Ge₅Sb₃ in Pm3̄m, no. 221 was studied in DFT-PBEsol, where its average volume per atom equals 22.5 A^3/atom.
Within SevenNet-l3i5 (machine-learned potential), In₂TaAlB₈ in P6/mmm, no. 191 is found to have an average volume per atom of 12.0 A^3/atom.
YRu2GeSi in I4mm (+1% biaxial strain in the (001) plane) was studied in DFT-PBEsol (remark: without LO-TO splitting), where its highest optical phonon frequency at Γ equals 395 1/cm.
Within PET-OMAD-S (machine-learned potential), fcc Ir in Fm-3m (-1.5% uniaxial strain along [111]) is found to have a ΔE vs. the undeformed cell of 7.280 meV atom⁻¹ and an applied uniaxial stress (σ > 0 for tension) of -11.06 GPa.
Within DFT-PBEsol, K2PbBr4 in C2/m is found to have an average volume per atom of 35.1 A^3/atom.
BaAl₂Se₄ in I422, no. 97 was studied in DFT-r2SCAN, where its average volume per atom equals 29.1 A^3/atom.
GaAlPBi in P3m1, no. 156 was studied in PET-OMat-S (machine-learned potential), where its second-order elastic constant C44 equals 14.18 GPa, its VRH Poisson's ratio equals 0.308, its longitudinal wave velocity of the polycrystalline aggregate equals 3.820 km/s, its transverse acoustic velocity vT in polycrystalline form equals 2.012 km/s and its elastic-constant Debye temperature TD equals 224.5 K.
Within TASK, LiTiRhSn in F4̄3m, no. 216 is found to have an average electron effective mass of 0.85 m_e.
Within SOGGA11, Ta₂NbW₃ in Cmmm, no. 65 is found to have an average volume per atom of 17.0 A^3/atom.
VSeCl in P2₁/m, no. 11 was studied in optB88-vdW (remark: doubtful: the result may owe much to the strain of another method's geometry), where its magnetic moment per atom equals 0.11 μB/atom.
V₃Cr in P4/mmm, no. 123 was studied in DFT-r2SCAN, where its electronic DOS in a window of about ±0.2 eV centered on the Fermi energy equals 1.409 states/eV per atom and its Fermi velocity averaged over the Fermi surface equals 3.756 10⁵ m/s.
In₅NP₂As₂ in R3m, no. 160 (at 2 GPa) was studied in PET-MAD-S 1.6+D3(BJ) (machine-learned potential) (remark: without LO-TO splitting), where its highest optical phonon frequency at Γ equals 538 1/cm.
Within PET-OMat-S (machine-learned potential), Sc₂TeSe₃ in P1, no. 1 is found to have a lowest optical phonon frequency at Γ (imaginary shown as negative) of 46.05 1/cm.
Ta₂TiC₃ in P4/nmm, no. 129 was studied in BEEF-vdW, where its electronic DOS in a window of about ±0.4 eV centered on the Fermi energy equals 0.300 states/eV per atom.
Within SevenNet-0 (machine-learned potential), titanite-type CaGe2O5 in C2/c (+1% biaxial strain in the (001) plane) is found to have an average volume per atom of 12.0 A^3/atom. Measurements on unstrained CaGe2O5 (P1) find a volume of 11.28 Å³/atom (diffraction).
Within DFT-PBEsol, Ca₂BiSb₂ in Immm, no. 71 is found to have a mass density of 6.013 g/cm³, an average nearest-neighbor distance of 3.169 angstrom, a unit-cell parameter a of 4.351 angstrom, a cell parameter along the b axis of 7.640 angstrom, a c lattice constant of 8.851 angstrom and a mean Ca-site bond distance (CN = 8) of 3.316 angstrom.
Within SevenNet-0 (machine-learned potential), NaCaAsO₄ in I4̄, no. 82 is found to have a lowest optical phonon frequency at Γ (imaginary shown as negative) of 117.7 1/cm.
CoBiSe in Pmn2₁, no. 31 (on the lattice of CoBiTe) was studied in WC, where its calculated band gap equals 0.00 eV.
Within PET-OMat-S (machine-learned potential), CaPdRuGe₂ in I4̄m2, no. 119 (remark: without LO-TO splitting) is found to have a highest optical phonon frequency at Γ of 246 1/cm.
SrMgRh₂Ge₂ in P3̄m1, no. 164 was studied in DFT (LDA), where its electronic DOS in a window of about ±0.2 eV centered on the Fermi energy equals 0.529 states/eV per atom.
Ba₂CaO₃ in C2/c, no. 15 was studied in DFT-r2SCAN, where its lowest optical phonon frequency at Γ (imaginary shown as negative) equals 47.02 1/cm, its average high-frequency dielectric constant equals 3.708 and its n∞ (orientational average) equals 1.925.
Within DFT (LDA), TlAlF₄ (thallium tetrafluoroaluminate) in P4/mmm, no. 123 (remark: without LO-TO splitting) is found to have a highest optical phonon frequency at Γ of 678 1/cm.
Within revTPSS, TaSe2 in R-3m (+1% biaxial strain in the (0001) plane) is found to have an electronic DOS in a window of about ±0.2 eV centered on the Fermi energy of 0.573 states/eV per atom and a Fermi velocity averaged over the Fermi surface of 4.725 10⁵ m/s.
InBi (indium monobismuthide) in P4/nmm, no. 129 (+1.6% biaxial strain in the (001) plane) was studied in DFT-r2SCAN (remark: doubtful: it relaxed to a cell whose proportions differ from the given one's by over 8%), where its electronic DOS in a window of about ±0.2 eV centered on the Fermi energy equals 0.277 states/eV per atom, its Fermi velocity averaged over the Fermi surface equals 6.554 10⁵ m/s, its ΔE vs. the undeformed cell equals 1.807 meV atom⁻¹ and its mean in-plane stress (negative in compression) equals 0.578 GPa.
Sr3ZnMg3Si2 in P-62m was studied in MACE-MPA-0 (machine-learned potential), where its second-order elastic constant C44 equals 32.65 GPa, its VRH Poisson's ratio equals 0.230, its longitudinal wave velocity of the polycrystalline aggregate equals 4.846 km/s, its transverse acoustic velocity vT in polycrystalline form equals 2.870 km/s and its elastic-constant Debye temperature TD equals 319.5 K.
NiAg₃ in C2/m, no. 12 was studied in DFT (LDA), where its electronic DOS in a window of about ±0.4 eV centered on the Fermi energy equals 0.709 states/eV per atom and its highest spin moment of any atom equals 0.000 μB.
Within MACE-MPA-0 (machine-learned potential), Li₂MgBr₄ in Cmmm, no. 65 (remark: without LO-TO splitting) is found to have a highest optical phonon frequency at Γ of 328 1/cm.
famatinite-type InGa₃N₄ was studied in DFT-PBEsol (remark: doubtful), where its static relative permittivity equals 11.7.
CuSc₃P₂Te₂ in P4̄m2, no. 115 was studied in DFT-r2SCAN, where its average volume per atom equals 26.2 A^3/atom.
YAgO in P4/nmm, no. 129 (on the lattice of LaAgO) was studied in DFT-HSE06, where its calculated band gap equals 0.00 eV.
Within DFT-HSE06, Hf3Ag in P4/mmm is found to have an electronic DOS in a window of about ±0.2 eV centered on the Fermi energy of 0.548 states/eV per atom, a Hill shear modulus of 56.53 GPa, a Young's modulus (Voigt–Reuss–Hill average) of 144.2 GPa, a second-order elastic constant C11 of 193.3 GPa, a second-order elastic constant C12 of 53.37 GPa and a second-order elastic constant C13 of 79.35 GPa.
Within DFT-PBEsol, Zr₆FeIn₂ in P6̄2m, no. 189 is found to have an average volume per atom of 20.7 A^3/atom.